Within r²SCAN+rVV10, 1T-GeS2 is found to have a calculated minimum direct band gap of 1.49 eV. NbTeCl3OF4 (Cm) was studied in hybrid DFT (HSE06), where its calculated minimum direct band gap equals 4.93 eV and its calculated E_gap with SO coupling equals 4.69 eV. Tl2AgGa3Al4S12 (P2_1) was studied in hybrid DFT (HSE06), where its calculated minimum direct band gap equals 3.66 eV. Within hybrid DFT (HSE06), TaReO6 (P1) is found to have a calculated minimum direct band gap of 3.28 eV and a calculated E_gap with SO coupling of 3.24 eV. Within HSE06+D3, AgHg2GaTe4 (I-4) is found to have a calculated minimum direct band gap of 0.62 eV, a calculated E_gap with SO coupling of 0.34 eV, a D_calc of 7.23 g/cm3 and an energy relative to competing phases of 8 meV per atom. BeWN2 (P6_3mc) was studied in hybrid DFT (HSE06), where its calculated minimum direct band gap equals 2.05 eV, its calculated E_gap with SO coupling equals 1.80 eV, its D_calc equals 10.47 g/cm3 and its energy relative to competing phases equals -102 meV per atom. BiAsSe3 (Pnma) was studied in hybrid DFT (HSE06), where its calculated minimum direct band gap equals 1.07 eV. Al4Si3O12 (C2/m) was studied in hybrid DFT (HSE06), where its calculated minimum direct band gap equals 6.58 eV. LaIrO3 (Pnma) was studied in hybrid DFT (HSE06), where its calculated minimum direct band gap equals 2.30 eV. LiMg2AlS4 (I-42m) was studied in hybrid DFT (HSE06), where its calculated minimum direct band gap equals 4.74 eV. Within r²SCANh, Rb4Hf4Ge3O16 (R3m) is found to have a calculated minimum direct band gap of 4.82 eV, a D_calc of 4.41 g/cm3 and an energy relative to competing phases of 41 meV per atom. Within DFT (r2SCAN), MgAlSiP3 (Cc) is found to have a calculated minimum direct band gap of 1.77 eV. LuMo5ReSe2S6 (P1) was studied in hybrid DFT (HSE06), where its calculated minimum direct band gap equals 1.79 eV. Within DFT (r2SCAN), IrSiP (Pmn2_1) is found to have a calculated minimum direct band gap of 0.69 eV. ordered GaTe0.5Se0.5 (R3m) was studied in hybrid DFT (HSE06), where its calculated minimum direct band gap equals 0.97 eV. Measurements on GaTe0.5Se0.5 (alloy, monoclinic, C2/m) find a band gap of 1.8 eV (nanostructure, photoluminescence). CuGa2AsSe2 (I-4m2) was studied in hybrid DFT (HSE06), where its calculated minimum direct band gap equals 0.89 eV.